Simulation summary

With DFT-r2SCAN, we obtain for F<sub>6</sub>Hg<sub>2</sub>Ni<sub>2</sub>S in Fd-3m, no. 227 a calculated E<sub>g</sub>^dir of 1.31 eV.
With DFT-HSE06, we obtain for RaSr(O2)2 in C2/m a calculated E<sub>g</sub>^dir of 4.86 eV.
With DFT-HSE06, we obtain for NaNdS2 in R-3m (remark: 4f levels left out) a calculated E<sub>g</sub>^dir of 3.67 eV and a calculated E<sub>g</sub> (with SOC) of 2.98 eV.
With DFT-HSE06, we obtain for Li<sub>2</sub>MgO<sub>4</sub>Ti in I-42m, no. 121 a calculated E<sub>g</sub>^dir of 6.82 eV, a crystallographic density D<sub>x</sub> of 2.80 g cm⁻³ and an E<sub>hull</sub> (compound itself excluded from the hull) of 59 meV atom⁻¹.
Calculations on rocksalt PbTe with DFT-r2SCAN yield a calculated E<sub>g</sub>^dir of 1.09 eV. Experimentally, it has a smallest direct gap of 0.32 eV (rocksalt, 300 K, direct).
With DFT-HSE06, we obtain for BiO<sub>2</sub> in C2/c, no. 15 a calculated E<sub>g</sub>^dir of 2.42 eV and a calculated E<sub>g</sub> (with SOC) of 2.34 eV. Experimentally, it has a band gap of 2.0 eV (powder) and an optical gap of 2.0 eV (at an unstated temperature).
Calculations on wollastonite-type CaGeO<sub>3</sub> with DFT-HSE06 yield a calculated E<sub>g</sub>^dir of 5.56 eV, a calculated E<sub>g</sub> (with SOC) of 5.43 eV, a crystallographic density D<sub>x</sub> of 3.66 g cm⁻³ and an E<sub>hull</sub> (compound itself excluded from the hull) of -14 meV atom⁻¹. In experiments on it, the density is 3.75 g/cm³ (wollastonite type).
Calculations on O<sub>14</sub>Sc<sub>4</sub>SnTi<sub>3</sub> in R-3m, no. 166 with DFT-HSE06 yield a calculated E<sub>g</sub>^dir of 4.33 eV.